{"compound": "Ba2ZrTiO6", "space_group": "P4mm, No. 99", "system": "space group Cm before optimization", "method": "GW (G0W0@PBE)", "calculated band-gap energy [eV]": 3.92, "experiment": "Ba2ZrTiO6 (alloy, Pm-3m): band gap 3.3 eV (diffuse reflectance)"}
{"compound": "Zn2CdO3", "space_group": "Cmc21, No. 36", "system": "ε_biax = +2% in the (001) plane", "method": "PBE", "calculated band-gap energy [eV]": 0.31}
{"compound": "ScGa2AlO6", "space_group": "Cm", "method": "HSEsol", "calculated band-gap energy [eV]": 5.28}
{"compound": "α-quartz-type carbon dioxide", "method": "HSE06@PBE", "calculated band-gap energy [eV]": 8.56}
{"compound": "AuAlSe2", "system": "free-standing 2D crystal", "method": "PBE", "calculated band-gap energy [eV]": 0.62}
{"compound": "In2AlGaSb4", "space_group": "Pm, No. 6", "method": "mBJ", "calculated band-gap energy [eV]": 0.33}
{"compound": "hafnium(IV) silicate", "space_group": "P-6m2, No. 187", "system": "ε_biax = +2% in the (10-10) plane", "method": "PBEsol", "calculated band-gap energy [eV]": 4.76, "experiment": "unstrained HfSiO4 (amorphous): band gap 6.0 eV"}
{"compound": "elpasolite Cs2LiLaCl6", "space_group": "Fm-3m", "system": "+1.5% shear strain between [001] and [110]", "method": "HSE06", "calculated band-gap energy [eV]": 6.32}
{"compound": "GaAlNP", "space_group": "P3m1", "system": "+3% uniaxial strain along [0001], other dimensions held", "method": "B3LYP", "calculated band-gap energy [eV]": 0.00}
{"compound": "FePdNi", "space_group": "Imm2, No. 44", "system": "uniaxial strain ∥ [010]: -1%", "method": "PBEsol", "calculated band-gap energy [eV]": 0.00}
{"compound": "SnGeSi2O8", "space_group": "P2/m", "system": "+2% uniaxial strain along [010]", "method": "HSE06@PBE", "calculated band-gap energy [eV]": 3.87}
{"compound": "LiAgP2S6", "space_group": "C2, No. 5", "system": "ε_biax = -1.5% in the (010) plane", "method": "PW91", "calculated band-gap energy [eV]": 1.21}
{"compound": "Ni3Cu3Sn2", "space_group": "Pm, No. 6", "system": "uniaxial strain ∥ [001]: -3%", "method": "PBEsol", "calculated band-gap energy [eV]": 0.00}
{"compound": "AlB3N4", "space_group": "Imm2, No. 44", "method": "r²SCAN+D4", "calculated band-gap energy [eV]": 3.50}
{"compound": "KSr2AsI2", "space_group": "P-6m2, No. 187", "method": "PBE+D3(BJ)", "calculated band-gap energy [eV]": 1.20}
{"compound": "ScInO3", "space_group": "R32, No. 155", "system": "ε_biax = -3% in the (0001) plane", "method": "PBEsol0", "calculated band-gap energy [eV]": 5.30}
{"compound": "LaRu3Si2", "space_group": "P6/mmm, No. 191", "system": "ε_biax = +1.5% in the (0001) plane", "method": "PBE", "calculated band-gap energy [eV]": 0.00, "experiment": "unstrained LaRu3Si2 (phase not stated): band gap 0 eV (a metal, no gap)"}
{"compound": "Sc3GaO6", "space_group": "R3", "system": "at 8 GPa", "method": "GLLB-SC", "calculated band-gap energy [eV]": 7.82}
{"compound": "RbKSn2O3", "space_group": "R-3m, No. 166", "system": "under biaxial strain of +1% in the (0001) plane, other dimensions fixed", "method": "PBEsol", "calculated band-gap energy [eV]": 0.96}
{"compound": "Zr2TiMoSe8", "space_group": "P2/m, No. 10", "method": "rev-vdW-DF2", "calculated band-gap energy [eV]": 0.00}
{"compound": "In2GaAlN4", "space_group": "P3m1, No. 156", "system": "20% unlike-species pairs, P3m1 ordering", "method": "HSE06@PBE", "calculated band-gap energy [eV]": 1.50}
{"compound": "wurtzite aluminium nitride", "space_group": "P63mc, No. 186", "method": "GW (G0W0@PBE)", "calculated band-gap energy [eV]": 5.46, "experiment": "band gap 6.05 eV (2H, direct)"}
{"compound": "In4P3Sb", "space_group": "Amm2", "method": "WC", "calculated band-gap energy [eV]": 0.00}
{"compound": "CsLiSO", "space_group": "P3m1, No. 156", "system": "in the RbLiSO lattice", "method": "HSE06@PBE", "calculated band-gap energy [eV]": 2.17}
{"compound": "Sr2ZrTiO6", "space_group": "Fm-3m", "method": "r²SCAN0", "calculated band-gap energy [eV]": 5.12}
{"compound": "theta-aluminum(III) oxide", "method": "HSE06", "calculated band-gap energy [eV]": 6.49, "experiment": "band gap 7.4 eV (θ)"}
{"compound": "La2CoSnO6", "space_group": "P4/mmm, No. 123", "method": "vdW-DF-C09", "calculated band-gap energy [eV]": 0.00}
{"compound": "Cs2Li2SiO4", "space_group": "P-1", "method": "HSE06@PBE", "calculated band-gap energy [eV]": 5.42}
{"compound": "InGa2AlO6", "space_group": "R3, No. 146", "method": "HSE06@PBE", "calculated band-gap energy [eV]": 3.95}
{"compound": "LiTi3O4", "space_group": "Cmmm, No. 65", "system": "P = 20 GPa", "method": "r2SCAN", "calculated band-gap energy [eV]": 0.00}
{"compound": "TaCoAgZn", "space_group": "P4mm, No. 99", "system": "P = 8 GPa", "method": "PBEsol", "calculated band-gap energy [eV]": 0.00}
{"compound": "thallium arsenic selenide", "space_group": "R3m, No. 160", "system": "ε_biax = +2% in the (10-10) plane", "method": "PBE", "calculated band-gap energy [eV]": 0.98, "experiment": "unstrained Tl3AsSe3 (R3m): band gap 1.3 eV"}